Simulation summary

compound; symmetry; case; method; remark; result; measured
intermetallic CoFe; P-6m2; (11-20) facet, 8.7 Å thick film; DFT-PBE; -; highest spin magnetic moment among all atomic sites 2.931 μB; -
sodium gadolinium oxide NaGdO2; I41/amd; -; DFT-PBE; -; highest spin magnetic moment among all atomic sites 6.768 μB; -
V2Cl2FBr3; -; two-dimensional (2D) nanosheet; HSE03; -; highest spin magnetic moment among all atomic sites 1.567 μB; -
FeSO4F; C2/c; -; PBE0; not the ground state; highest spin magnetic moment among all atomic sites 4.114 μB; ordered moment 4.32 μB (for Fe, 2 K, neutron powder diffraction)
In2BAlN4; I-4; substitutional Zn on the In site (site 2 of 2), substitution level 1/10; DFT-r2SCAN; -; highest spin magnetic moment among all atomic sites 0.106 μB; -
CrCl3; -; sheet; DFT-PBE; -; highest spin magnetic moment among all atomic sites 2.840 μB; -
H2MnO2; -; sheet; DFT-PBEsol; -; highest spin magnetic moment among all atomic sites 4.485 μB; -
chromium tantalum oxide CrTaO4; Pmn21; (100) facet, 7.6 Å thick film; DFT-PBEsol; -; highest spin magnetic moment among all atomic sites 2.254 μB; -
intermetallic YCu2Er; Fm-3m; substitutional Zn on the Cu site, substitution level 1/16; DFT-PBEsol; doubtful; "highest spin magnetic moment among all atomic sites 2.534 μB; DOS spin polarization near E_F -63.13 %"; -
wurtzite AlN; -; neutral Al vacancy defect, simulation box of 36 atoms; r2SCAN+D3(BJ); -; highest spin magnetic moment among all atomic sites 0.461 μB; -
rubidium nickel chloride RbNiCl3; P63/mmc; -; DFT-PBEsol; -; highest spin magnetic moment among all atomic sites 1.411 μB; ordered moment 1.3 μB (for Ni, neutron diffraction)
elpasolite Rb2KCrF6; -; (110) facet, 9.5 Å thick film; DFT-PBE; -; highest spin magnetic moment among all atomic sites 2.360 μB; -